Crystal; Symmetry; System; Theory; Remark; Highest phonon wavenumber at q = 0 (without LO–TO splitting) [cm-1]; measured
Ca4BiTe2I; I4/mmm; -; DFT (PBEsol); without LO-TO splitting; 176; -
aluminium monoxycarbide; P-4m2; under biaxial strain of +2% in the (001) plane; r2SCAN meta-GGA; without LO-TO splitting; 797; -
C15 TaCr2; -; -2% uniaxial deformation along [111]; r2SCAN meta-GGA; without LO-TO splitting; 421; -
FrK3I4; Cmmm; -; HSE06 hybrid DFT; without LO-TO splitting; 111; -
FeCoNi2; P4/mmm; under biaxial strain of -2% in the (001) plane; MACE-MPA-0 (machine-learned potential); without LO-TO splitting; 284; -
BaCaMg; I4mm; under biaxial strain of +2% in the (110) plane; DFT (PBEsol); without LO-TO splitting; 182; -
Ta2Nb5; I4/mmm; -; DFT (PBEsol); without LO-TO splitting; 219; -
LuO2; P-1; -; r2SCAN meta-GGA; without LO-TO splitting; 966; -
Al2B3P4Sb; R3m; -; DFT-LDA; without LO-TO splitting; 768; -
bridgmanite (MgSiO3); Pnma; -; r2SCAN meta-GGA; without LO-TO splitting; 862; MgSiO3 (R-3): highest zone-centre phonon = 802 cm⁻¹ (powder, 293 K, Raman spectroscopy)
Y3CuZn2; P-3m1; -; HSE06 hybrid DFT; without LO-TO splitting; 158; -
In3Al4P4Bi3; R3m; -; PET-OMat-S (machine-learned potential); without LO-TO splitting; 446; -
MnPt2; Immm; -; r2SCAN meta-GGA; "not the ground state; without LO-TO splitting"; 211; -
Mg2Cu6C; Fm-3m; -; PET-MAD-S 1.6 (machine-learned potential); without LO-TO splitting; 545; -
TaMo; Imma; -; r2SCAN meta-GGA; without LO-TO splitting; 254; -
Zn3CdSe4; Amm2; -; SevenNet-l3i5 (machine-learned potential); without LO-TO splitting; 201; -
AgCuAl2; Pmmm; -; PET-OMAD-S (machine-learned potential); without LO-TO splitting; 254; -
Cu2MnGeS2Te2; Fmm2; -; r2SCAN meta-GGA; without LO-TO splitting; 310; -
V4Rh4Ga2BiSb; I-4; in the unit cell of Nb4Rh4Ga2BiSb; PET-MAD-S 1.6 (machine-learned potential); without LO-TO splitting; 237; -
strontium zincate; Pnma; 8 GPa; PET-MAD-S 1.6+D3(BJ) (machine-learned potential); without LO-TO splitting; 626; -
Cd2Hg2ZnS5; R3m; -; DFT (PBEsol); without LO-TO splitting; 318; -
CsCl2; I4/mmm; -1% uniaxial strain along [100]; r2SCAN meta-GGA; without LO-TO splitting; 340; -
PtAu2Cu9; P-3m1; -; r2SCAN meta-GGA; without LO-TO splitting; 227; -
potassium lithium sulphate; F-43m; -; DFT (PBEsol); without LO-TO splitting; 1124; -
Ir4PdAuZn6; I4/mmm; -1% uniaxial deformation along [001]; PET-MAD-S 1.6 (machine-learned potential); without LO-TO splitting; 231; -
ScInY2N4; C2/m; -; HSE06 hybrid DFT; without LO-TO splitting; 595; -
AlCoF6; R-3; -; DFT (PBEsol); without LO-TO splitting; 641; -
InN; F-43m; -; vdW-DF2; without LO-TO splitting; 407; InN (F-43m): highest zone-centre phonon = 457 cm⁻¹ (film, Raman scattering)
ZB gallium monoarsenide; -; -; DFT (PBEsol); without LO-TO splitting; 264; highest zone-centre phonon = 268.2 cm⁻¹ (far-infrared ellipsometry)
gadolinium disilicate; C2/m; under biaxial strain of +0.75% in the (100) plane; rigid-ion Morse (force field); without LO-TO splitting; 975; -
Sn2Hg3Se2Te3; R3m; -; PET-OMat-S (machine-learned potential); without LO-TO splitting; 141; -
NiCu3Ag2; P-3m1; -1% uniaxial deformation along [0001]; PET-OMAD-S (machine-learned potential); without LO-TO splitting; 279; -